1. Cr1 Mo2 O8 Rb1 [P-3]: r2SCAN+U calculated smallest direct band-gap energy E_g,dir 3.13 eV
2. Cs3NaSn4 [Cmcm]: r²SCAN calculated smallest direct band-gap energy E_g,dir 1.23 eV, bandgap calculated with spin–orbit coupling (SOC) 1.01 eV
3. Ge1 H1 Pa1 Pd1 [P3m1]: HSE calculated smallest direct band-gap energy E_g,dir 0.58 eV, bandgap calculated with spin–orbit coupling (SOC) 0.32 eV, calculated spin-orbit-corrected direct band-gap energy 0.47 eV
4. Al1 As1 Li4 O6 [C2]: HSE calculated smallest direct band-gap energy E_g,dir 6.43 eV, bandgap calculated with spin–orbit coupling (SOC) 6.17 eV
5. NaAc2USe6 [R3]: r2SCAN+rVV10 calculated smallest direct band-gap energy E_g,dir 1.42 eV, bandgap calculated with spin–orbit coupling (SOC) 1.22 eV
6. LiBr·H2O [Cmcm]: HSE calculated smallest direct band-gap energy E_g,dir 5.73 eV, bandgap calculated with spin–orbit coupling (SOC) 5.70 eV
7. (NH4)2PtI6 [Fm-3m]: HSE calculated smallest direct band-gap energy E_g,dir 0.94 eV, bandgap calculated with spin–orbit coupling (SOC) 0.82 eV, calculated spin-orbit-corrected direct band-gap energy 0.99 eV [lab value: band gap = 1.36 eV (cubic vacancy-ordered double perovskite, UV-vis absorption)]
8. BiPaS4 [C2/m]: HSE calculated smallest direct band-gap energy E_g,dir 2.63 eV, bandgap calculated with spin–orbit coupling (SOC) 2.13 eV, calculated spin-orbit-corrected direct band-gap energy 2.37 eV
9. As1 Cl6 H1 Rb2 [Cm]: HSE calculated smallest direct band-gap energy E_g,dir 4.44 eV, bandgap calculated with spin–orbit coupling (SOC) 4.13 eV
10. Cr3 O8 Zn2 [P63mc]: HSE calculated smallest direct band-gap energy E_g,dir 1.97 eV
11. S6 Sb1 Tl3 Y2 [C2/m]: HSE calculated smallest direct band-gap energy E_g,dir 1.77 eV, bandgap calculated with spin–orbit coupling (SOC) 1.31 eV, calculated spin-orbit-corrected direct band-gap energy 1.64 eV
12. Br2 Eu2 S1 [R-3m]: HSE calculated smallest direct band-gap energy E_g,dir 1.94 eV
13. Se3 Sn1 Sr2 [Immm]: GW (G0W0@r2SCAN) calculated smallest direct band-gap energy E_g,dir 2.30 eV, Z(VBM) 0.77, Z(CBM) 0.79, bandgap calculated with spin–orbit coupling (SOC) 2.17 eV, calculated spin-orbit-corrected direct band-gap energy 2.26 eV
14. Ba1 Nb1 O6 Sb1 [P-31c]: HSE calculated smallest direct band-gap energy E_g,dir 4.21 eV, bandgap calculated with spin–orbit coupling (SOC) 4.20 eV, calculated spin-orbit-corrected direct band-gap energy 4.20 eV
15. WMo2Te4Se2 [P-6m2]: HSE calculated smallest direct band-gap energy E_g,dir 0.90 eV, bandgap calculated with spin–orbit coupling (SOC) 0.69 eV, calculated spin-orbit-corrected direct band-gap energy 0.69 eV
16. Ge1 S3 Tl2 [P-1]: HSE calculated smallest direct band-gap energy E_g,dir 2.43 eV, bandgap calculated with spin–orbit coupling (SOC) 2.12 eV, calculated spin-orbit-corrected direct band-gap energy 2.31 eV [lab value: band gap = 2.3 eV]